Computed values

Crystal; Space group; Theory; Result; observed
tetragonal Ca2 Cr1 Fe1 O4; #139; r²SCAN; calculated min. direct gap 0.87 eV; -
trigonal F3 Li7 O2; #156; HSE06; calculated min. direct gap 6.14 eV; -
monoclinic O4 Sc1 W1; #12; HSE06; calculated min. direct gap 2.08 eV; -
tetragonal magnesium telluride; #136; HSE06; calculated min. direct gap 3.28 eV; MgTe (F-43m): band gap 3.6 eV
hexagonal Ag1 K1 S1; #187; HSEsol; "calculated min. direct gap 1.26 eV; volumetric mass density 4.05 g/cc; decomposition energy (negative if stable) 21 meV per atom"; -
triclinic Ba1 Bi1 F6; #1; HSE06; calculated min. direct gap 2.89 eV; -
cubic Ga1 Pd1 Ta1; #216; HSE06; calculated min. direct gap 0.83 eV; -
BeGeAs2; I-42d; HSE06; "calculated min. direct gap 1.69 eV; volumetric mass density 4.87 g/cc"; -
tetragonal Cl6 Fe1 Ni1 Tl2; #123; r2SCAN+U+rVV10; calculated min. direct gap 2.02 eV; -
triclinic manganese(II) bromide; #2; r2SCAN+U+rVV10; calculated min. direct gap 3.68 eV; MnBr2 (P-3m1): band gap 4.4 eV (film, 1 layer, 1.7 K, scanning tunnelling spectroscopy)
orthorhombic F4 O2 Sr1 Tl2; #68; HSE06; calculated min. direct gap 1.46 eV; -
triclinic Fe4 O17 Rb13; #1; r2SCAN+U; calculated min. direct gap 0.45 eV; -
tetragonal Al1 Au1 S2; #122; HSE06; "calculated min. direct gap 1.91 eV; volumetric mass density 5.72 g/cc"; -
monoclinic Cl1 Pt1 Se1; #12; HSE06; calculated min. direct gap 2.84 eV; -
monoclinic cobalt pyroarsenate; #12; r2SCAN+U; calculated min. direct gap 1.50 eV; -
rhombohedral Cl2 Li5 N1; #166; HSE06; calculated min. direct gap 3.20 eV; -